crystal; space group; system; theory; remark; result; experiment
AlInSe3; P6_1; -; HSE06; -; "calculated least direct gap 2.71 eV; calculated band gap with spin-orbit coupling 2.56 eV; density 4.58 g/cm³; energy above competing phases -7 meV/atom"; -
CCe2Si2W2; C2/m; -; r2SCAN; -; "shear modulus 68 GPa; Young's modulus 172 GPa"; -
Cr22Mo3Ni50; P1; -; r2SCAN; -; bulk modulus 189 GPa; -
rocksalt OZn; Fm-3m; -; r²SCAN+rVV10; -; "shear modulus 78 GPa; Young's modulus 206 GPa"; OZn (P63mc): shear modulus 45.6 GPa (ceramic, pore-free), Young's modulus 123.6 GPa (single crystal, 298 K)
Cu3Pt2; R-3m; -; r2SCAN; -; net moment 0.00 μB per atom; -
Gd2O5Zr; P2_1/c; -; HSE06; the magnetic order is undecided; "largest atomic moment 6.85 μB; magnetisation 0.00 T; lead of parallel spins over the best other order -1 meV per magnetic atom"; -
Sb3AsS6; Pmc21; Sn on As's site; the study of a defect (r²SCAN+rVV10, against HSE06's band edges); -; defect's formation energy in mid-gap, under the growth that favours it 0.33 eV; -
C8F8N8S7SeSn8; Cm; -; HSE06+D3; -; volume 19.4 Å³ per atom; -
IIr2La4; R-3m; -; r²SCAN+D4; -; bulk modulus 35 GPa; -
CdGa2S2Se2; C2; -; HSE06; -; "calculated least direct gap 2.74 eV; calculated band gap with spin-orbit coupling 2.67 eV"; CdGa2S2Se2 (phase not stated): band gap 2.67 eV (300 K, direct, absorption)
YCu4Si2; Cmmm; -; r2SCAN; -; volume 14.4 Å³ per atom; -
Ca7FeRu16O48; P-31m; -; r2SCAN; -; calculated band gap 0.23 eV; -
In3Te; Imma; -; RPBE; on (110); "double layer's capacitance in RPBE 14.6 μF/cm²; potential of zero charge in RPBE -1.04 V"; -
BaN8Nb4Sr; P-31m; -; r2SCAN; -; bulk modulus 88 GPa; -
thortveitite-type In2O7Si2; -; -; derived from the study of a defect (r²SCAN, against HSE06's band edges), and from the study of self-trapping (r²SCAN, with the carrier's self-interaction removed); -; cost of replacing a hole by a proton -1.26 eV; -
Cu3SeTe3V; R3m; -; r2SCAN; -; energy of formation -0.38 eV per atom; -
CaTa2O6; Pnma; (201) surface, against: InP; HSE06, as a correction to r²SCAN; -; "ionisation energy by HSE06 7.53 eV; electron affinity by HSE06 2.42 eV"; -
BaZn11; I4_1/amd; (301) slab; r2SCAN; -; surface energy 1.06 J/m²; -
AgCuHgSe4Si; I-4; Ti_Si; the study of a defect (r²SCAN, against HSE06's band edges); -; defect's formation energy in mid-gap, under the growth that favours it 0.47 eV; -
CdHg3Mg8S12; P1; -; r²SCANh; -; "calculated least direct gap 2.92 eV; calculated band gap with spin-orbit coupling 2.91 eV; density 3.80 g/cm³; energy above competing phases 29 meV/atom"; -
AlSiTi6; P-6m2; -; r2SCAN; -; "shear modulus 43 GPa; Young's modulus 117 GPa"; -
HfOZr4; C2/c; (100) slab; r²SCAN+rVV10; -; surface energy 2.14 J/m²; -
CoFe6Ge; R-3m; -; r2SCAN; -; bulk modulus 178 GPa; -
β-Y2Si2O7; C2/m; -; r²SCAN0; -; volume 12.9 Å³ per atom; volume 12.92 Å³/atom (280 K, diffraction)